DFT results

niobium(IV) sulfide, 2D sheet; LDA (VWN); theoretical bandgap energy: 0.00 eV
Cd5S3Se2 [R3m], (11-20) surface, 6.3 Å film; SevenNet-l3i5 (machine-learned potential); surface energy: 0.33 J/m²
MgZn$_{3}$O$_{4}$ [Cm]; HSE06@PBE; theoretical minimum vertical band gap: 3.128 eV [experiment: Mg0.25Zn0.75O (alloy, wurtzite, P63mc): band gap 3.8 eV (film, 300 K, optical absorption)]
Ba$_{2}$ZrTiO$_{6}$ [Fm$\bar{3}$m], neutral titanium-on-zirconium antisite defect, calculated in a cell of 40 atoms; DFT-PBE; theoretical largest energy gap near the Fermi level: 2.373 eV; theoretical energy separation between the highest filled and lowest empty states: 2.373 eV [experiment: undoped Ba2ZrTiO6 (alloy, Pm-3m): band gap 3.3 eV (diffuse reflectance)]
PdNi$_{3}$Si$_{4}$ [Pm], copper-on-nickel substitution (site 3 of 3), 1 out of 12; DFT-PBEsol; a: 5.221 Å; b: 3.410 Å; c-axis length: 5.660 Å; mean dopant-site bond length (CN = 10): 2.537 Å; relative change in mean atomic volume: 0.625 %
Sn$_{2}$S$_{3}$Se [Pm], 2D sheet, 2-layer-thick film; rev-vdW-DF2; theoretical bandgap energy: 0.87 eV
Fe4HfMnO8 [F-43m]; DFT (r2SCAN) (remark: not the ground state; doubtful: it includes the strain energy of another functional's geometry); E$_{form}$: -2.00 eV/atom
Ni₁₂AlGaSi₂ [I4/mmm]; PET-OMat-S (machine-learned potential); V/N: 11.0 Å³ per atom
NbSF2 [P4/mmm], Sc substituting for Nb, 1 in 8; PET-OMAD-S (machine-learned potential); substitution energy: -3.46 eV
PbMnCl$_{2}$I$_{2}$ [P2/m]; PBE+D3(BJ); theoretical bandgap energy: 1.64 eV
HfZrGe$_{2}$O$_{8}$ [I$\bar{4}$m2]; DFT-PBE; V/N: 12.0 Å³ per atom
fluorite cadmium difluoride, neutral vacant cadmium site, calculated in a cell of 24 atoms; DFT-PBEsol; total spin moment m$_{s}$ of the cell: 2 Bohr magnetons; largest single-site spin moment (m$_{max}$): 0.147 Bohr magnetons
gallium sesquioxide, (100)-cut slab, film thickness ~12 Å; DFT-PBEsol; ionization potential (IP): 7.07 eV
HfZrTi2O8 [I-4], neutral O vacancy (site 1 of 2), 24-atom cell; DFT-PBE; displacement d$_{max}$ of the most displaced host atom: 0.236 Å
(11$\bar{2}$0)-oriented EuZn$_{2}$P$_{2}$ surface [P$\bar{3}$m1], slab thickness = 8.0 Å; MACE-MPA-0 (machine-learned potential); surface energy: 0.82 J/m²
(110)-oriented Si$_{3}$C$_{2}$Ge surface [C222$_{1}$], slab thickness = 4.5 Å; HSE06@PBE (remark: doubtful: the gap is so narrow that the bands may be crossed or inverted); theoretical minimum vertical band gap: 0.376 eV
(11$\bar{2}$0)-oriented GaAl$_{2}$PAs$_{2}$ surface [P3m1], slab thickness = 7.9 Å; DFT-PBE (remark: doubtful: it includes the strain energy of another functional's geometry); surface energy: 0.69 J/m²
(001)-oriented Mn$_{2}$Fe$_{3}$ surface [Immm], slab thickness = 6.3 Å; PET-OMat-S (machine-learned potential); surface energy: 2.72 J/m²
anatase-type zirconium(IV) oxide, phosphorus-on-oxygen substitution, 1 out of 20; DFT-PBEsol; c-axis length: 10.62 Å; mean dopant-site bond length (CN = 3): 2.513 Å; relative change in mean atomic volume: 2.611 %
thortveitite (scandium pyrosilicate) [C2/m], (110) face, slab thickness = 5.1 Å; PET-OMat-S+D3(BJ) (machine-learned potential); surface energy: 1.17 J/m²
MgCdI$_{4}$ [C2/m], 2D sheet, 2-layer-thick film; PET-OMat-S+D3(BJ) (machine-learned potential); cleavage energy: 0.22 J/m²
Cd$_{2}$AsP$_{3}$ [C2]; DFT (LDA) (remark: doubtful); m$_{h}$* (harmonic average over directions): 0.607 mₑ
Mg$_{5}$Au [R32], copper-on-gold substitution, 1 out of 4; DFT-PBE (remark: doubtful); D(E) averaged from about 0.4 eV below to about 0.4 eV above E$_{F}$: 0.334 states/eV per atom
Ta3TiSi8 [C222], As substituting for Si (next to 5 Si, 3 Ta and 2 Ti), 12.5% As; DFT-PBEsol; D(E) averaged from about 0.4 eV below to about 0.4 eV above E$_{F}$: 0.342 states/eV per atom
(11$\bar{2}$0)-oriented Zn$_{2}$SeTe surface [P3m1], slab thickness = 6.1 Å; PW91; theoretical bandgap energy: 2.28 eV [experiment: bulk ZnSe0.5Te0.5 (alloy, F-43m): band gap 2.12 eV]
(110)-oriented Ba$_{2}$CaMoO$_{6}$ surface [Fm$\bar{3}$m], slab thickness = 6.0 Å; DFT-PBE; ionization potential (IP): 4.73 eV
PbSi$_{5}$Ge$_{3}$C$_{3}$ [Cm]; DFT (r2SCAN); D(E) averaged from about 0.4 eV below to about 0.4 eV above E$_{F}$: 0.140 states/eV per atom; mixing enthalpy with respect to Cm PbSi$_{5}$Ge$_{6}$ and Cm PbSi$_{5}$C$_{6}$: 291.7 meV per atom
SnPtS$_{2}$Se$_{2}$ [P2/m], 2D sheet, 1L; DFT (LDA); electron affinity: 5.02 eV
ZnSn$_{3}$Te$_{4}$ [Pm$\bar{3}$m]; DFT-PBEsol; G$_{H}$: 27.51 GPa; Hill Young's modulus E$_{H}$: 69.69 GPa; Poisson's ratio from the Hill-averaged bulk and shear moduli: 0.267; v$_{L}$ (polycrystal): 3.603 km s⁻¹; aggregate shear-wave velocity V$_{S}$: 2.033 km s⁻¹; Debye temperature derived from elastic moduli: 219.0 K
SnGe$_{7}$ [P$\bar{4}$3m], neutral vacant tin site, calculated in a cell of 32 atoms; GFN1-xTB (tight binding); D(E) averaged from about 0.4 eV below to about 0.4 eV above E$_{F}$: 0.298 states/eV per atom
(100)-oriented ZnAuGe$_{2}$ surface [Pmn2$_{1}$], slab thickness = 8.0 Å; DFT-PBE; mean NN distance: 2.585 Å; extent of the slab's atomic coordinates along the surface normal: 6.613 Å; shortest interatomic distance: 2.556 Å
SiSn [Ama2], germanium-on-silicon substitution (3-fold site), 1 out of 16; DFT-PBEsol; a: 5.266 Å; b: 6.293 Å; c-axis length: 10.28 Å; mean shortest interatomic distance from the doping site: 2.494 Å; relative change in mean atomic volume: 0.301 %